Task: estimate the GGA-PBEsol result for Y2S2Te in Immm.
Answer: calculated electronic band gap 1.67 eV

Q: What does HSE give for GaAl2P3 in I-4m2 (at 0.5 GPa)?
A: The calculated electronic band gap is 2.28 eV.

In the lab, LaNi2P2 (I4/mmm) at ambient pressure shows a band gap of 0 eV (metallic, no gap).
Q: What does LDA give for LaNi2P2 in I4/mmm (at 5 GPa)?
A: The calculated electronic band gap is 0.00 eV.

Measurements on BN (P63/mmc) find a band gap of 5.96 eV (hexagonal).
Task: estimate the HSE result for h-BN in P6_3/mmc.
Answer: calculated electronic band gap 5.52 eV

Task: estimate the HSE result for Pb4Zr3O10 in I4/mmm.
Answer: calculated electronic band gap 3.13 eV

Task: estimate the rVV10 result for ordered Hf0.5Ti0.5Te2 in P2/m (at 4.5 GPa).
Answer: calculated electronic band gap 0.00 eV

Q: What does HISS give for Li2CdSiS2Te2 in Fmm2?
A: The calculated electronic band gap is 1.95 eV.

Task: estimate the rVV10 result for SrHfCu4Al2 in P-6m2.
Answer: calculated electronic band gap 0.00 eV

Task: estimate the r²SCAN result for Ti2W3N5 in P-6m2.
Answer: calculated electronic band gap 0.00 eV

Q: What does GW (G₀W₀@r²SCAN) give for CaInI3 in Cmcm?
A: The calculated electronic band gap is 4.56 eV.

Measurements on BaSbO3 (breathing-distorted cubic perovskite, Fm-3m) find a smallest direct gap of 2.54 eV (powder, 300 K, diffuse reflectance spectroscopy).
Task: estimate the LDA result for BaSbO3 in P-1.
Answer: calculated electronic band gap 0.62 eV

Task: estimate the RS-DDH result for GeBi2Se4 in R-3m (at 1.5 GPa).
Answer: calculated electronic band gap 0.47 eV

Experimentally, In0.5Al0.5N (alloy, wurtzite, P63mc) has an optical gap of 2.56 eV (film, sputtered on sapphire, degenerate n-type 10^20-10^21 cm-3, Burstein-Moss shifted).
Task: estimate the HSE result for ordered In0.5Al0.5N in Pmc2_1.
Answer: calculated electronic band gap 2.51 eV

Task: estimate the HSE result for Al6GaP4As3 in R3m.
Answer: calculated electronic band gap 1.75 eV

Q: What does GGA-PBEsol give for LiRh2Al in Fm-3m (on the lattice of MnRh2Al)?
A: The calculated electronic band gap is 0.00 eV.

Q: What does r²SCANh give for CNAS (Ca3Al3Si2NbO14)?
A: The calculated electronic band gap is 5.35 eV.

Q: What does HSE12 give for Ca2LaP2 in R-3m?
A: The calculated electronic band gap is 0.00 eV.

Q: What does HSE give for AlMo4 in I4/m?
A: The calculated electronic band gap is 0.00 eV.

Task: estimate the DD-r²SCANH result for PN2F5 in P1.
Answer: calculated electronic band gap 15.04 eV

In experiments on unstrained MgSe (zinc blende, F-43m), the band gap is 4.05 eV (300 K).
Q: What does r²SCAN give for zinc blende MgSe in F-43m (-2.25% biaxial strain in the (110) plane)?
A: The calculated electronic band gap is 3.30 eV.

Q: What does GGA-PBEsol give for IrPtGeSi in Pmc2_1?
A: The calculated electronic band gap is 0.00 eV.

Q: What does HSE give for Pb6SnSe7 in I4/mmm?
A: The calculated electronic band gap is 0.47 eV.

Task: estimate the HSE result for TaAu2Al in P63/mmc.
Answer: calculated electronic band gap 0.00 eV

Task: estimate the mTASK result for Hf2IrPd in Fm-3m (on the lattice of Hf2MnPd).
Answer: calculated electronic band gap 0.00 eV

Q: What does r²SCAN0 give for ordered Si0.1Ge0.9 in I-4m2?
A: The calculated electronic band gap is 1.67 eV.

Q: What does r²SCAN give for SrCu2Ga3 in P6/mmm?
A: The calculated electronic band gap is 0.00 eV.

Task: estimate the WC result for ordered YSc0.5In0.5N2 in Pmmm (at 10 GPa).
Answer: calculated electronic band gap 0.65 eV

Q: What does DD-RSH-CAM give for Pb2O3 in P2_1/c (+1% uniaxial strain along [100])?
A: The calculated electronic band gap is 2.37 eV.

Q: What does vdW-DF-cx give for YAlN2 in P3m1 (-1.5% biaxial strain in the (10-10) plane)?
A: The calculated electronic band gap is 1.86 eV.

Task: estimate the HSE result for ordered BaAl0.5Ga1.5O4 in P1.
Answer: calculated electronic band gap 5.05 eV

Task: estimate the r²SCAN result for BaGeAs2O8 in C2/m (-1% biaxial strain in the (001) plane).
Answer: calculated electronic band gap 3.94 eV

Q: What does PBEsol+DMFT give for Pt2Pd2Cd in Immm?
A: The calculated electronic band gap is 0.00 eV.